First-principles data

Cs₂GeF₆ (space group Fm-3m, cubic); r2SCAN; volume 20.0 Å³ per atom; vs observed: volume 20.18 Å³/atom (diffraction)
L21 HfAu₂In; PET-OMAD-S (machine-learned potential); volume 18.7 Å³ per atom; vs observed: volume 17.28 Å³/atom (diffraction)
CdCl2-type CdBr₂; PBE+D3(BJ); volume 29.0 Å³ per atom
D022 NbAl₃; WC; volume 15.7 Å³ per atom
RuAgCu₂ (space group P3m1, trigonal); vdW-DF2; volume 15.3 Å³ per atom
hexagonal WC, +2.25% biaxial strain parallel to (10-10); CHGNet 0.3.0 (machine-learned potential); volume 10.9 Å³ per atom; vs observed: unstrained WC (P-6m2): volume 10.38 Å³/atom (300 K, diffraction)
AlB2-type ScB2 (space group P6/mmm), at 10 GPa; r2SCAN; volume 9.6 Å³ per atom; vs observed: ScB2 (P6/mmm) at ambient pressure: volume 10.08 Å³/atom (diffraction)
TiAl (space group P-3m1, trigonal); PBE; volume 16.9 Å³ per atom
NaZnP (space group F-43m, cubic); PET-OMat-S (machine-learned potential); volume 19.3 Å³ per atom
Nb₂CAs MAX phase; r2SCAN; volume 14.4 Å³ per atom
LiAg₂Al (space group Fm-3m, cubic); r2SCAN; volume 15.5 Å³ per atom; vs observed: volume 15.74 Å³/atom (diffraction)
LuScP₂O₈ (space group I-4m2, tetragonal); PBEsol; volume 11.0 Å³ per atom